DFT results

We ran HSE06@PBE on WMoO6 (space group P4mm) (at 6 GPa) and found that its computed band gap is 1.83 eV.

We ran DFT-PBE on ordered GaP$_{0.5}$As$_{0.5}$ (space group P$\bar{4}$m2) (+0.5% isotropic strain within the (100) plane) and found that its hole mass (harmonic mean over directions) is 0.109 m_e, its energy relative to the unstrained cell is 0.505 meV/atom and its mean in-plane stress, positive in tension is 0.761 GPa.

When C$_{3}$Ta$_{2}$V (space group C2/c) is calculated with DFT-PBEsol, the formation energy is -0.59 eV per atom.

We ran rev-vdW-DF2 on C49 HfSi2 (space group Cmcm) and found that its formation energy is -0.57 eV per atom.

When Se$_{5}$TaTe$_{3}$W$_{3}$ (space group Pm) is calculated with DFT (LDA) (remark: doubtful: it includes the strain energy of another functional's geometry), the formation energy is -0.37 eV per atom.

We ran DFT (r2SCAN) on PdPt3SiGe3 (space group Pm) (-1% biaxial strain in the (001) plane) and found that its volume is 15.9 Å³ per atom.

When BaO$_{6}$SrZr$_{2}$ (space group Imm2) (-1% isotropic strain within the (010) plane) is calculated with SevenNet-l3i5+D3(BJ) (machine-learned potential), the volume is 14.4 Å³ per atom.

We ran r2SCAN+rVV10 on B$_{2}$N$_{3}$Sc (space group Cmcm) and found that its volume is 9.2 Å³ per atom.

We ran PET-OMat-S (machine-learned potential) on C$_{2}$GaNb (space group P6$_{3}$mc) and found that its volume is 13.7 Å³ per atom.

When LaLuF6 (space group P2/m) is calculated with DFT-PBEsol (remark: doubtful), the computed band gap is 6.51 eV.

We ran PET-OMat-S+D3(BJ) (machine-learned potential) on trigonal Se (space group P3121) and found that its volume is 25.3 Å³ per atom. Experimentally, it has a volume of 26.10 Å³/atom (diffraction).

We ran DFT (LDA) on ordered Mg$_{0.5}$Zn$_{0.5}$O (space group Cm) and found that its computed band gap is 1.84 eV. Experiment gives Mg0.5Zn0.5O (alloy, P63mc) a band gap of 4.5 eV (film).

We ran DFT-PBEsol on O$_{6}$SnSr$_{2}$Ti (space group Fm$\bar{3}$m) and found that its volume is 12.6 Å³ per atom.

When LiCdH2 (space group P4/mmm) (at 10 GPa) is calculated with DFT-PBEsol, the volume is 9.9 Å³ per atom.

When FeHO$_{2}$ (space group P$\bar{1}$) is calculated with rSCAN, the computed band gap is 1.31 eV.

We ran MACE-MPA-0+D3(BJ) (machine-learned potential) on BN (space group F$\bar{4}$3m) (-2.4% [110] uniaxial strain) and found that its lowest optical phonon at the zone centre (negative if imaginary) is 975.8 cm⁻¹.

When Sc2InN3 (space group C2/m) (C2/m order with 50% unlike pairs) is calculated with DFT-PBE, the density is 5.666 g/cm³, the mean distance to the nearest neighbour is 2.257 Å, the lattice constant a is 16.79 Å, the lattice constant b is 3.245 Å, the lattice constant c is 5.621 Å and the β of the conventional cell is 109.2 °.

When FeLiO$_{4}$P (space group Pnma) is calculated with DFT-PBEsol (remark: not the ground state), the volume is 10.2 Å³ per atom. In experiments on FeLiO4P (Pnma), the volume is 10.41 Å³/atom (293 K, diffraction).

When ordered Ga$_{0.5}$Al$_{0.5}$As (space group Cm) (-1% isotropic strain within the (001) plane) is calculated with DFT-PBEsol, the electron effective mass is 0.10 electron masses.

When Si$_{2}$Sr (space group R$\bar{3}$m) is calculated with DFT-PBE, the computed band gap is 0.00 eV. In the lab, Si2Sr (P4132) shows a band gap of 0.04 eV (infrared optical conductivity).

We ran DFT-PBEsol on Au$_{2}$In$_{6}$Sn (space group P$\bar{3}$m1) (ordered, space group P$\bar{3}$m1, 17% unlike pairs) and found that its formation energy is -0.15 eV per atom.

When CN$_{3}$Nb$_{2}$Ta$_{2}$ (space group I4/mmm) (ε$_{biax}$ = +3% in the (001) plane, all other strains zero) is calculated with DFT (r2SCAN), the mean distance to the nearest neighbour is 2.199 Å, the shortest distance from Nb to its first shell of neighbours is 2.150 Å and the longest distance from Nb to its first shell of neighbours is 2.284 Å.

We ran SevenNet-l3i5 (machine-learned potential) on antiperovskite AlCSc$_{3}$ (space group Pm$\bar{3}$m) and found that its lowest optical phonon at the zone centre (negative if imaginary) is 170.4 cm⁻¹.

We ran PET-MAD-S 1.6 (machine-learned potential) on N$_{2}$SnZn (space group R3m) and found that its formation energy is -0.02 eV per atom.